Computed values

Compound & Space group & Method & Remark & Energy of formation [eV/atom] & observed \\
\hline
tin hafnium germanide (SnHfGe2) & No. 156 & revTPSS & doubtful: it includes the strain energy of another functional's geometry & 0.28 & - \\
ordered AuInS1.5Se0.5 & No. 5 & PBEsol & - & -0.31 & - \\
lanthanum scandium gold silicide (LaScAuSi2) & No. 119 & HSE06 & doubtful: it includes the strain energy of another functional's geometry & -0.83 & - \\
CdSn2As2 & R-3m & LDA & - & -0.04 & - \\
MgCN2 & No. 166 & LDA & doubtful: it includes the strain energy of another functional's geometry & -0.81 & formation enthalpy = -60.3 kcal/mol (298 K) \\
Mg-La-Ag-Au compound MgLaAgAu & No. 160 & N12 & - & -0.44 & - \\
silver mercury indium telluride (Ag3Hg2In3Te8) & No. 81 & SevenNet-l3i5 (machine-learned potential) & - & -0.27 & - \\
CuC2NH2Br & No. 2 & LDA & doubtful: it includes the strain energy of another functional's geometry & -0.20 & - \\
Mg-Ru-Al compound MgRuAl & No. 47 & SCAN & - & -0.36 & - \\
Hf-Ag-Cu compound Hf4AgCu & No. 123 & PBEsol & - & -0.15 & - \\
Co4HfZrGe4 & Cmmm & LAK & doubtful: it includes the strain energy of another functional's geometry & -0.23 & - \\
Ba2Au & P-3m1 & r2SCAN & - & -0.56 & - \\
zirconium titanium tin phosphide (Zr3Ti3Sn2P) & No. 189 & r2SCAN+SOC & - & -0.83 & - \\
strontium titanium aluminum oxide (Sr2TiAlO6) & No. 225 & PBEsol & - & -2.99 & - \\
vanadium molybdenum nitride (VMoN2) & No. 58 & RPA@r2SCAN & doubtful: it includes the strain energy of another functional's geometry & -0.73 & - \\
Ba2AuSb & R-3m & PET-OMAD-S (machine-learned potential) & - & -0.88 & - \\
MgGa2Te4 & I-4 & SevenNet-0 (machine-learned potential) & - & -0.52 & - \\
CuAgB2S4 & No. 82 & r2SCAN & - & -0.37 & - \\
Mg3Sc4Ru & P4/mmm & SevenNet-0 (machine-learned potential) & doubtful: it relaxed to a cell whose proportions differ from the given one's by over 8% & -0.23 & - \\
niobium boride (NbB2) & No. 166 & r2SCAN+rVV10 & - & -0.29 & NbB2 (P6/mmm): formation enthalpy = -219 kJ/mol (298 K, calorimetry) \\
Cs2Rb2HFBr2 & P2/m & r2SCAN+D3(BJ) & doubtful: it includes the strain energy of another functional's geometry & -1.83 & - \\
Be4TeO3 & No. 215 & r2SCAN+D3(BJ) & doubtful: it includes the strain energy of another functional's geometry & -1.54 & - \\
W-Ni-Pt compound W2NiPt & No. 47 & HSE06 & - & 0.00 & - \\
Sc-Pb compound ScPb & No. 63 & PET-MAD-S 1.6 (machine-learned potential) & - & -0.47 & - \\